{"compound": "Pt2Sn2S6TeSe", "space_group": "Cm", "method": "OFR2", "remark": "doubtful: it includes the strain energy of another functional's geometry", "ΔH_mix relative to SnPtS3Se (P3m1) and SnPtS3Te (P3m1) [meV atom⁻¹]": -1.263}
{"compound": "BiHgLiF6", "space_group": "P3", "system": "+1% [0001] uniaxial strain, lateral dimensions fixed", "method": "PBEsol", "lowest Γ-point phonon frequency excluding acoustic modes (imaginary reported as negative) [cm^-1]": 51.90, "mean clamped-ion dielectric constant": 3.472, "orientationally averaged refractive index in the long-wavelength limit": 1.863, "optical birefringence (extraordinary minus ordinary)": 0.043}
{"compound": "Hg2CdMgTe4", "space_group": "I-42m", "method": "LDA", "remark": "doubtful: the gap is so narrow that the bands may be inverted", "harmonic mean of the directional hole effective masses [m₀]": 0.074}
{"compound": "Sn2Pd2Ba", "space_group": "C2/m", "system": "uniaxial strain ∥ [100]: +0.8%", "method": "PBEsol+DMFT", "largest local d moment surviving at long times in the paramagnet [Bohr magnetons]": 0.013, "maximum instantaneous local moment of a d shell [Bohr magnetons]": 0.634, "mass enhancement factor": 1.006}
{"compound": "Li2GeN2", "space_group": "I4/mmm", "method": "PBEsol", "conduction-band effective mass [m₀]": 0.42}
{"compound": "Zn2AgMg", "space_group": "I4/mmm", "method": "BEEF-vdW", "lowest Γ-point phonon frequency excluding acoustic modes (imaginary reported as negative) [cm^-1]": 96.53}
{"compound": "RhAgCs2Cl6", "space_group": "P-3m1", "system": "+2% biaxial (10-10) strain at constant perpendicular cell length", "method": "PBEsol", "εs": 6.9}
{"compound": "Cd2SnSiAs4", "space_group": "I-42m", "method": "MACE-MPA-0 (machine-learned potential)", "heat of formation [eV atom⁻¹]": -0.10}
{"compound": "RbKAuP", "space_group": "P21/m", "method": "BEEF-vdW", "harmonic mean of the directional hole effective masses [m₀]": 1.579, "G_Hill [GPa]": 7.84, "Hill-averaged Young's modulus [GPa]": 20.75, "Voigt-Reuss-Hill Poisson ratio ν_VRH": 0.323, "speed of sound (longitudinal, polycrystalline) [km/s]": 2.548}
{"compound": "Gd2MnNi2", "space_group": "Immm", "method": "r²SCAN", "net spin moment [μB/atom]": 2.23}
{"compound": "AlRh2Mo", "space_group": "P4/mmm", "method": "PET-OMAD-S (machine-learned potential)", "lowest Γ-point phonon frequency excluding acoustic modes (imaginary reported as negative) [cm^-1]": 140.5}
{"compound": "In5As3SO2", "space_group": "Pmm2", "system": "+1.6% [100] uniaxial strain, lateral dimensions fixed", "method": "PET-OMat-S (machine-learned potential)", "lowest Γ-point phonon frequency excluding acoustic modes (imaginary reported as negative) [cm^-1]": 22.68}
{"compound": "MgZn4SSe4", "space_group": "I-4m2", "system": "-2% uniaxial strain along [001]", "method": "PBEsol", "volume per atom [Å³ per atom]": 22.3}
{"compound": "Sn7C", "space_group": "Pm", "method": "MACE-MPA-0 (machine-learned potential)", "heat of formation [eV atom⁻¹]": 0.32}
{"compound": "Hf2P2Se", "space_group": "P-3m1", "method": "RPA@r2SCAN", "heat of formation [eV atom⁻¹]": -0.84}
{"compound": "ordered ZnS0.5Te0.5", "space_group": "R3m", "system": "shear strain of +3.6% between the [0001] and [1-100] directions", "method": "PET-OMat-S (machine-learned potential)", "lowest Γ-point phonon frequency excluding acoustic modes (imaginary reported as negative) [cm^-1]": 33.99}
{"compound": "Ti2Ta5Nb", "space_group": "I4/mmm", "method": "PBEsol", "elastic stiffness coefficient c33 [GPa]": 246.7, "elastic stiffness coefficient c44 [GPa]": 59.16, "Voigt-Reuss-Hill Poisson ratio ν_VRH": 0.360, "speed of sound (longitudinal, polycrystalline) [km/s]": 4.401, "transverse wave speed cT in a polycrystalline solid [km/s]": 2.056, "elastic Debye temperature θD [K]": 266.6}
{"compound": "W4Ta", "space_group": "I4/mmm", "method": "EAM (force field)", "G_Hill [GPa]": 135.3, "Hill-averaged Young's modulus [GPa]": 349.7, "elastic stiffness coefficient c11 [GPa]": 446.6, "elastic stiffness coefficient c12 [GPa]": 197.9, "elastic stiffness coefficient c13 [GPa]": 199.4, "elastic stiffness coefficient c33 [GPa]": 444.8, "observed": "Ta0.2W0.8 (alloy, Im-3m): Young's modulus 321 GPa (polycrystal, powder metallurgy, read from smoothed curve)"}
{"compound": "Al2In3AsSb4", "space_group": "R3m", "system": "at a pressure of 2 GPa", "method": "HSE06", "calculated E_gap [eV]": 0.41}
{"compound": "zircon-type ScVO4", "space_group": "I41/amd", "system": "at 8 GPa", "method": "r²SCAN", "volume per atom [Å³ per atom]": 11.2, "observed": "ScVO4 (I41/amd) at ambient pressure: volume 11.72 Å³/atom (diffraction)"}
{"compound": "ScPd2", "space_group": "Fddd", "method": "LDA", "heat of formation [eV atom⁻¹]": -0.85}
{"compound": "gamma-AlTi", "space_group": "P4/mmm", "system": "-3% [001] uniaxial strain, lateral dimensions fixed", "method": "PET-MAD-S 1.6 (machine-learned potential)", "remark": "without LO-TO splitting", "maximum zone-center phonon frequency (no LO-TO splitting) [cm^-1]": 353}
{"compound": "K2InBiCl6", "space_group": "R3", "system": "+1.12% shear strain between [11-20] and [0001]", "method": "PBEsol", "strain energy [meV atom⁻¹]": 0.099, "shear component of the stress tensor [GPa]": 0.086}
{"compound": "Al3NiCuIrZr3", "space_group": "P-6", "method": "LDA", "mean density of states in a window of roughly ±0.2 eV centred on EF [states/eV per atom]": 0.377}
{"compound": "HfTi2SSe5", "space_group": "P3m1", "method": "mBEEF", "remark": "doubtful: it includes the strain energy of another functional's geometry", "heat of formation [eV atom⁻¹]": -1.27}
{"compound": "InHgCsBr6", "space_group": "P312", "method": "PBEsol", "bulk modulus B0 [GPa]": 13}
{"compound": "NiSc2Mg2", "space_group": "I4/mmm", "method": "MACE-MPA-0 (machine-learned potential)", "lowest Γ-point phonon frequency excluding acoustic modes (imaginary reported as negative) [cm^-1]": 96.58}
{"compound": "AgRuLu2C", "space_group": "P4/mmm", "method": "r²SCAN", "ρ × λ parallel to the c axis [10⁻¹⁶ Ω m²]": 9.558}
{"compound": "IrLa6O12", "space_group": "R-3", "method": "vdW-DF-cx", "net spin moment [μB/atom]": 0.16}
{"compound": "AlGa3As3Sb", "space_group": "R3m", "method": "r²SCAN", "volume per atom [Å³ per atom]": 24.3}
{"compound": "Sn2Be2P3Sb", "space_group": "C2", "method": "r²SCAN", "heat of formation [eV atom⁻¹]": -0.19}
{"compound": "CuBiO4", "space_group": "Cmmm", "system": "(001) biaxial strain, ε = -0.5%", "method": "PET-OMat-S (machine-learned potential)", "remark": "without LO-TO splitting", "maximum zone-center phonon frequency (no LO-TO splitting) [cm^-1]": 551}